First-principles data

r2SCAN run on hcp zinc [No. 194] finished: calculated band gap = 0.0 eV [lab value: band gap 0 eV (a metal, no gap)]
r2SCAN run on KCuZnF₆ [No. 74] finished: calculated band gap = 0.9 eV
HSE06 run on ZnScGaO4 [R3m] finished: calculated band gap = 4.2 eV
r2SCAN run on Mg₃Ru₅PdSn₃ [No. 44] finished: calculated band gap = 0.0 eV
r2SCAN run on Cs₃MgH₅ [No. 140] finished: calculated band gap = 3.0 eV
r2SCAN run on Li₂HfN₂ [No. 164] finished: calculated band gap = 2.3 eV
r2SCAN+rVV10 run on Hg₃Te₂I₂ [No. 199] finished: calculated band gap = 1.9 eV [lab value: Hg3Te2I2 (monoclinic, C2/c): band gap 2.1 eV]
HSE06 run on LiIrS₂ [No. 164] finished: calculated band gap = 2.2 eV
HSE06 run on CsNbO3 [P4mm] finished: calculated band gap = 3.0 eV
DD-r2SCANH with spin-orbit coupling run on CsPbF3 [R3c] finished: calculated band gap = 5.5 eV
HSE06 run on SrAlSnH [P4/nmm] finished: calculated band gap = 0.0 eV
DD-r2SCANH run on Si₃O₅(OH)₂ [No. 15] finished: calculated band gap = 10.6 eV
HSE06 run on NaMgAs [No. 216] finished: calculated band gap = 1.7 eV
DD-r2SCANH with spin-orbit coupling run on vacancy-ordered double perovskite rubidium hexachloropalladate finished: calculated band gap = 3.3 eV
HSEsol run on lead bromide (PbBr₂) [No. 60] finished: calculated band gap = 3.2 eV [lab value: PbBr2 (Pnma): optical gap 3.97 eV (8 K, polarized reflectance)]
HSE06 run on BiAsTe₃ [No. 160] finished: calculated band gap = 0.8 eV